Q: What does r2SCAN meta-GGA give for Li2BeC in Cmcm, orthorhombic?
A: The calculated smallest direct gap is 1.37 eV.

Q: What does r²SCAN+rVV10 give for MnGeN2 in P-4m2, tetragonal?
A: The lowest optical phonon frequency at Γ is 173 1/cm and the maximum zone-center phonon frequency without the nonanalytic correction is 685 1/cm.

Task: estimate the optB86b-vdW result for Na2AgBr3 in P4/nmm, tetragonal.
Answer: ΔHf -1.15 eV atom⁻¹

Task: estimate the r²SCAN+rVV10 with independent particles and HSE06's gap result for Cs2CuVS4 in Fddd, orthorhombic (gap: HSE06, wavelength: 589, thickness: 500).
Answer: high-frequency dielectric constant ε∞ in the independent-particle approximation 4.90

Task: estimate the HSE06 hybrid DFT result for CuOsF6 in P-1, triclinic.
Answer: atomic volume 13.8 Å^3/atom

Q: What does r2SCAN meta-GGA give for Sc2In3Pb3 in P-4m2, tetragonal?
A: The mass per unit volume is 8.73 g/cm³, the cohesive energy is 3.20 eV atom⁻¹ and the density of states at the Fermi energy is 0.53 per eV per atom.

Q: What does HSE06 hybrid DFT give for SrPb2TeO6 in R-3?
A: The calculated smallest direct gap is 4.34 eV.

Task: estimate the DFT (PBE) result for Na2TiCl4 in Pbam, orthorhombic.
Answer: maximum local magnetic moment 1.50 Bohr magnetons, magnetization 0.14 T and ferromagnetic stabilization energy relative to the lowest competing magnetic order 0.0 meV per magnetic atom

Q: What does HSE06 hybrid DFT give for tetragonal BiCoO3 in P4mm?
A: The calculated smallest direct gap is 3.21 eV.

Task: estimate the r2SCAN meta-GGA result for chalcopyrite ZnGeN2.
Answer: atomic volume 11.3 Å^3/atom
In experiments on ZnGeN2 (Pna21), the volume is 11.40 Å³/atom (diffraction).

Q: What does r²SCAN+U give for SrCrO3 in P1, triclinic?
A: The mass per unit volume is 5.27 g/cm³.

Q: What does r2SCAN meta-GGA give for 2H-LiNbSe2 in P63/mmc, hexagonal?
A: The atomic volume is 18.2 Å^3/atom.